Calculated properties

NaLiZnS2 (Cm) (on the lattice of NaLiMnS2) was studied in HSE06, where its VRH shear modulus G equals 21.40 GPa, its Young's modulus E in the Hill approximation equals 53.04 GPa, its Voigt-Reuss-Hill Poisson ratio ν_VRH equals 0.239, its polycrystalline longitudinal sound velocity equals 4.771 km s⁻¹, its isotropic aggregate VS equals 2.794 km s⁻¹ and its θD from the mean sound velocity equals 343.8 K.
Co4 Ni3 Pt3 (No. 156) was studied in MACE-MPA-0 (machine-learned potential), where its VRH shear modulus G equals 93.88 GPa, its Young's modulus E in the Hill approximation equals 245.9 GPa, its elastic stiffness constant C11 equals 375.7 GPa, its elastic stiffness constant C12 equals 171.6 GPa, its elastic stiffness constant C13 equals 128.3 GPa and its elastic stiffness constant C33 equals 339.3 GPa.
Al1 Bi2 In4 P3 (No. 119) was studied in PBEsol, where its VRH shear modulus G equals 22.83 GPa, its Young's modulus E in the Hill approximation equals 59.87 GPa, its elastic stiffness constant C11 equals 86.72 GPa, its elastic stiffness constant C12 equals 31.89 GPa, its elastic stiffness constant C13 equals 41.78 GPa and its elastic stiffness constant C33 equals 71.29 GPa.
Within PBEsol, Al2 Lu1 Mg3 N3 O3 (No. 12) is found to have a VRH shear modulus G of 138.7 GPa, a Young's modulus E in the Hill approximation of 332.7 GPa, a Voigt-Reuss-Hill Poisson ratio ν_VRH of 0.199, a polycrystalline longitudinal sound velocity of 8.180 km s⁻¹ and an isotropic aggregate VS of 5.013 km s⁻¹.
O6 Sc1 Sr2 Ta1 (No. 123) was studied in SevenNet-0 (machine-learned potential), where its VRH shear modulus G equals 82.38 GPa, its Young's modulus E in the Hill approximation equals 208.8 GPa, its elastic stiffness constant C11 equals 312.4 GPa, its elastic stiffness constant C12 equals 78.14 GPa, its elastic stiffness constant C13 equals 74.68 GPa and its elastic stiffness constant C33 equals 269.0 GPa.
Within PET-OMat-S (machine-learned potential), MnFe3Ni12 (P4/mmm) (on the lattice of MnPd3Ni12) is found to have a VRH shear modulus G of 75.44 GPa, a Young's modulus E in the Hill approximation of 191.7 GPa, an elastic stiffness constant C11 of 201.7 GPa, an elastic stiffness constant C12 of 109.2 GPa, an elastic stiffness constant C13 of 107.5 GPa and an elastic stiffness constant C33 of 201.6 GPa.
indium monoantimonide (InSb) (No. 194) (on the lattice of InAs) was studied in SevenNet-l3i5 (machine-learned potential), where its VRH shear modulus G equals 8.43 GPa, its Young's modulus E in the Hill approximation equals 24.68 GPa, its elastic stiffness constant C11 equals 115.0 GPa, its elastic stiffness constant C12 equals 113.6 GPa, its elastic stiffness constant C13 equals 123.7 GPa and its elastic stiffness constant C33 equals 154.4 GPa. In experiments on unstrained InSb (F-43m), the shear modulus is 22.1 GPa (isotropic average of measured elastic constants). In experiments on unstrained InSb (zincblende, F-43m), the Young's modulus is 61.9 GPa (isotropic polycrystal average).
Within MACE-MPA-0 (machine-learned potential), Mn5Ni6Si (Immm) is found to have a VRH shear modulus G of 47.44 GPa, a Young's modulus E in the Hill approximation of 128.5 GPa, a Voigt-Reuss-Hill Poisson ratio ν_VRH of 0.355, a polycrystalline longitudinal sound velocity of 5.339 km s⁻¹, an isotropic aggregate VS of 2.534 km s⁻¹ and a θD from the mean sound velocity of 368.0 K.